Simulation summary

S2 W1 (P63/mmc), freestanding sheet, thickness 1 layer; HSE06 hybrid DFT; E_vac − E_VBM 6.1 eV; vs experimental value: S2 W1 (R3m): ionisation energy 5.74 eV (film, 1 layer)
Br1 I1 Nb1 O1 (C2); HSE06@PBE; calculated lowest direct bandgap 1.806 eV
ZnAs (Pbca), (010) surface, 3.7 Å film; vdW-DF2; E_vac − E_CBM 3.7 eV
O4 Ti1 Zr1 (Pc); SevenNet-0 (machine-learned potential); volume 11 Å³/atom
Ge1 Se4 Sn1 (C2/m), freestanding sheet, thickness 1 layer; PBE+D3(BJ); E_vac − E_VBM 5.7 eV
Cu3Au-type Pt3Cd, (1 1 1) face, thickness t = 4.6 Å; PET-OMat-S (machine-learned potential); γ_surf 1.2 J/m²
R8 Ge, (11-20) face, slab thickness 12.3 Å, H-passivated; DFT (PBE); E_vac − E_CBM 3.9 eV
monoclinic Li2ZrO3 (C2/c), (010) surface, 4.5 Å film; r2SCAN meta-GGA; calculated electronic band gap 2.2 eV; vs experimental value: bulk Li2ZrO3 (C2/c): smallest direct gap 5.5 eV (powder, UV-vis diffuse reflectance)
Bi1 Ge1 Sb1 Te4, freestanding sheet; DFT (PBE); E_vac − E_VBM 5.0 eV
Ni2Cu3 (C2/m), (001) surface, 12.0 Å film; DFT (PBEsol); work function Φ 4.6 eV
LaPt3Si (Pm), neutral La vacancy, 30-atom cell; r2SCAN meta-GGA; DOS within ~0.4 eV of EF 0.380 states/eV per atom
Bi1 Nb6 Sb1 (Pm-3); r2SCAN meta-GGA; DOS within ~0.4 eV of EF 0.519 states/eV per atom; Hill-averaged shear modulus GH 78.47 GPa; isotropic Young's modulus in the Voigt–Reuss–Hill (VRH) scheme 204.7 GPa; formation energy referenced to the Pm-3n phases of Nb3Sb and Nb3Bi 2.377 meV atom⁻¹; Poisson's ratio νH in the Hill approximation 0.304; polycrystalline longitudinal sound velocity 5.330 km s⁻¹
ilmenite-type ZnGeO3, Ge-site In, on 1 of 8 sublattice sites; PW91 (remark: doubtful: it includes the strain energy of another functional's geometry); energy of substitution 2.4 eV
Hf3CN2 (P21/m); optB88-vdW; DOS within ~0.4 eV of EF 0.254 states/eV per atom
TiTaNbC3 (P3m1), (11-20) surface, 7.7 Å film; r2SCAN meta-GGA; work function Φ 3.8 eV
Mg1 O4 Zn3 (P3m1), (11-20) face, thickness t = 6.5 Å; vdW-DF; calculated electronic band gap 2.1 eV; vs experimental value: Mg1 O4 Zn3 (alloy, P63mc): band gap 3.83 eV (film, optical absorption)